TiGaSi (Cmcm), P = 3 GPa by PET-OMat-S (machine-learned potential) → atomic volume 14.8 A^3/atom
3R graphite (C) by vdW-DF3-opt2 → atomic volume 8.7 A^3/atom [expt.: volume 8.74 Å³/atom (diffraction)]